Calculated properties

Task: estimate the hybrid DFT (HSE06) result for Au2In5Sn3 (P1, No. 1).
Answer: theoretical energy gap 0.00 eV

Task: estimate the hybrid DFT (HSE06) result for Na2Al2S3Te (C2).
Answer: theoretical energy gap 4.08 eV

Task: estimate the DFT (r2SCAN) result for Hg4CdSeTe4 (R3m, No. 160) (+2.4% shear strain between [11-20] and [0001]).
Answer: theoretical energy gap 0.00 eV

Task: estimate the hybrid DFT (HSE06) result for pyrochlore calcium pyrotantalate (-1.5% uniaxial strain along [111]).
Answer: theoretical energy gap 3.75 eV

Q: What does hybrid DFT (HSE06) give for ScTiCu4GaAl (P4/mmm, No. 123)?
A: The theoretical energy gap is 0.00 eV.

Task: estimate the DFT-PBEsol result for BaPtWO6 (P312, No. 149).
Answer: theoretical energy gap 1.72 eV

Task: estimate the evGW0@r2SCAN result for LiLa2CuO2S2 (P-4m2, No. 115).
Answer: theoretical energy gap 3.53 eV

Task: estimate the hybrid DFT (HSE06) result for Sr2CaSnTe2Se2 (P2/m, No. 10).
Answer: theoretical energy gap 2.30 eV

Q: What does HSEsol+SOC give for ordered ZnS0.25Te0.75 (I-42m, No. 121)?
A: The theoretical energy gap is 1.96 eV.

Task: estimate the DD-RSH-CAM result for LaAlH6 (Fm-3m, No. 225).
Answer: theoretical energy gap 4.24 eV

Q: What does PBEsol+SOC give for WSn3S6Te2 (P3m1, No. 156)?
A: The theoretical energy gap is 0.00 eV.

Q: What does DFT (LDA) give for Cu2CrS4 (P-42m, No. 111)?
A: The theoretical energy gap is 0.24 eV.

Q: What does hybrid DFT (HSE06) give for Hf3TiC2N2 (Pmm2, No. 25)?
A: The theoretical energy gap is 0.00 eV.

Task: estimate the MS2 result for chromium dinitride (P6_3/mmc, No. 194).
Answer: theoretical energy gap 0.58 eV

Task: estimate the HISS result for Zn2In3GaO8 (R-3m, No. 166).
Answer: theoretical energy gap 4.11 eV

Q: What does hybrid DFT (HSE06) give for Sc2TiInN (P4/mmm, No. 123)?
A: The theoretical energy gap is 0.00 eV.

Q: What does hybrid DFT (HSE06) give for TlZnInCl6 (P312, No. 149)?
A: The theoretical energy gap is 4.47 eV.

Q: What does optB88-vdW give for WAl (I4_1/amd, No. 141)?
A: The theoretical energy gap is 0.00 eV.

When unstrained GeO2 (rutile, P42/mnm) is measured, the band gap is 4.68 eV (10 K, optical absorption).
Task: estimate the DSH result for rutile GeO2 (P42/mnm) (+1.8% shear strain between [001] and [100]) (remark: doubtful: the cell may not be fully relaxed).
Answer: theoretical energy gap 5.12 eV

Q: What does RS-DDH give for Al2Se2S (Cm, No. 8) (on the lattice of Ga2Se2S)?
A: The theoretical energy gap is 3.30 eV.

Q: What does optB88-vdW give for BaPdP2 (Cmcm, No. 63)?
A: The theoretical energy gap is 0.00 eV.

Task: estimate the r2SCAN+SOC result for Sn2Si7C (R3m, No. 160) (+0.75% biaxial strain in the (0001) plane).
Answer: theoretical energy gap 0.00 eV

Q: What does hybrid DFT (HSE06) give for ScNiGe (P63mc) (on the lattice of ScNiSn)?
A: The theoretical energy gap is 0.00 eV.

Task: estimate the DFT (r2SCAN) result for SnSi5 (I-4m2, No. 119) (at 3 GPa).
Answer: theoretical energy gap 0.39 eV